Computed values

Within vdW-DF2, YSc2InC (P4/mmm, No. 123) is found to have a volume of 21 Å³/atom.
A (100)-oriented surface of TaPd (P4/nmm, No. 129) (9.8-Å-thick slab) was studied in r²SCAN+SOC, where its density of states within about 0.2 eV of the Fermi level equals 0.956 states/eV per atom.
A neutral vacant In site (VIn) (site 1 of 3) in YSc3In3N7 (Cm, No. 8) (42-atom simulation cell, with respect to the elemental phases) was studied in hybrid DFT (HSE06) (remark: doubtful: it includes the strain energy of another functional's geometry), where its defect formation energy equals 6.2 eV.
A (11-20)-oriented surface of Co3PtPd (R3m, No. 160) (7.9-Å-thick slab) was studied in optPBE-vdW, where its theoretical band gap equals 0.0 eV.
A neutral F interstitial in Mg3Zn5S5Se3 (P3m1) (48-atom cell) was studied in DFT (r2SCAN) (remark: doubtful: the moment doesn't fit the electron count, so bands are partly filled on this k-mesh), where its net spin moment of the cell equals 0.708 μB and its largest spin moment on one atom equals 0.147 μB.
Within MS-B86bl, the (11-20) surface of Hf2ZrNbN4 (R-3m) (6.3 Å film) is found to have a theoretical band gap of 0.0 eV.
A (010)-oriented surface of HgTl2SnI4 (C2/m, No. 12) (9.3-Å-thick slab) was studied in DFT (r2SCAN), where its surface energy equals 0.1 J/m2.
VCrFe10Pd4 (Cmmm, No. 65) was studied in DFT (PBEsol) (remark: doubtful), where its net moment equals 1.3 μB/atom.
A (010)-oriented surface of Au4ZnGe (Fddd, No. 70) (6.7-Å-thick slab) was studied in DFT (PBEsol), where its surface energy equals 1.0 J/m2.
A neutral Cr vacancy in VWCr2 (Fm-3m) (32-atom cell) was studied in DFT (r2SCAN), where its density of states within about 0.4 eV of the Fermi level equals 0.694 states/eV per atom.
LaNbPO (P4/nmm, No. 129) was studied in hybrid DFT (HSE06), where its density of states within about 0.2 eV of the Fermi level equals 0.339 states/eV per atom.
Substitutional Ru on the Rh site (RuRh) in EuRhAl4Si2 (P4/mmm, No. 123) (substitution level 1/4) was studied in DFT (PBEsol), where its density of states within about 0.4 eV of the Fermi level equals 0.573 states/eV per atom, its spin polarisation near the Fermi level equals 54.88 %, its net spin moment of the cell equals 27.37 μB and its largest spin moment on one atom equals 6.731 μB.
Within DFT (PBEsol), a (100)-oriented surface of DyAu2Al2 (P4/nmm, No. 129) (4.3-Å-thick slab) is found to have a net moment of 0.9 μB/atom.
Substitutional Sb on the S site (SbS) (site 7 of 7) in Nb2W2S7Se (P3m1, No. 156) (x_Sb = 4.76%) was studied in rev-vdW-DF2, where its density of states within about 0.4 eV of the Fermi level equals 0.387 states/eV per atom.
A (111)-oriented surface of Ti6Sn2O (Fm-3m, No. 225) (4.8-Å-thick slab) was studied in DFT (r2SCAN), where its work function equals 4.4 eV.
Within DFT (PBEsol), a (010)-oriented surface of Y2ScZr3N6 (C2/m, No. 12) (14.7-Å-thick slab) is found to have a work function of 2.5 eV.
Within DFT (r2SCAN), substitutional Cd on the Au site (CdAu) in Nb6RhAu (Pm-3, No. 200) (substitution level 1/4) is found to have a substitution energy of 1.1 eV.
The (110) surface of MgTiAu4 (P4/mmm) (7.2 Å film) was studied in MS1 (remark: doubtful: it includes the strain energy of another functional's geometry), where its surface energy equals 1.1 J/m2.
HgIn2PbI2Cl2 (Cm) was studied in hybrid DFT (HSE06), where its theoretical band gap equals 1.8 eV.
Within DFT (PBEsol), Al6AsP5 (R3, No. 146) is found to have an energy of formation of -0.5 eV/atom.
Within r²SCAN+D3(BJ), an ultrathin sheet of HfZrS2Te2 (C2/m, No. 12) (3L) is found to have a mean distance to the nearest neighbour of 2.655 Å, a height between the outermost atoms of 17.02 Å and a mean spacing of the layers of 6.629 Å.
A neutral P vacancy (site 3 of 4) in Al2PAs (P1) (32-atom cell) was studied in DFT (r2SCAN) (remark: doubtful: the moment doesn't fit the electron count, so bands are partly filled on this k-mesh), where its theoretical widest gap near the Fermi level equals 0.310 eV and its theoretical gap between filled and empty levels equals 0.000 eV.
Within vdW-DF3-opt1, Se substituting for S in MgZn3S4 (I-42m) (1 in 16) (remark: doubtful) is found to have a theoretical widest gap near the Fermi level of 2.167 eV. In the lab, Zn0.75Mg0.25S (alloy, P63mc) shows a band gap of 3.95 eV (film, 300 K, optical transmission).
Within SCAN+rVV10, a (111)-oriented surface of Y3Al (Pm-3m, No. 221) (5.4-Å-thick slab) (remark: doubtful: it includes the strain energy of another functional's geometry) is found to have a surface energy of 1.1 J/m2.
Within HISS, a (100)-oriented surface of Pd6Cu2Ge (C2/m, No. 12) (8.0-Å-thick slab) (remark: doubtful) is found to have a density of states within about 0.2 eV of the Fermi level of 0.233 states/eV per atom.
Within HSEsol, substitutional As on the Ge site (AsGe) (site 2 of 2) in IrPd3Ge2Si2 (Pm, No. 6) (x_As = 25%) is found to have a density of states within about 0.4 eV of the Fermi level of 0.204 states/eV per atom.
Substitutional Bi on the S site (BiS) (site 1 of 2) in Sc2S3 (Fddd, No. 70) (substitution level 1/24) was studied in hybrid DFT (HSE06) (remark: doubtful: it includes the strain energy of another functional's geometry), where its substitution energy equals 4.2 eV.
Within DFT (PBEsol), a (11-20)-oriented surface of InAl3As2Sb2 (R3m, No. 160) (8.5-Å-thick slab) is found to have a surface energy of 0.6 J/m2.
Within DFT-LDA, CsHgBrI2 (P21/m, No. 11) is found to have a theoretical smallest direct gap of 2.011 eV.
A (110)-oriented surface of InAu2Sb (P4/mmm, No. 123) (5.6-Å-thick slab) was studied in HISS, where its work function equals 4.4 eV.
Substitutional Sn on the Bi site (SnBi) in a sheet of Bi2In2Sb2Te9 (substitution level 1/4) was studied in TASK, where its work function equals 4.9 eV.
A neutral vacant In site (VIn) in InBi3Te4 (I4/mmm, No. 139) (40-atom simulation cell, with respect to the elemental phases) was studied in DFT (PBEsol), where its defect formation energy equals 0.2 eV.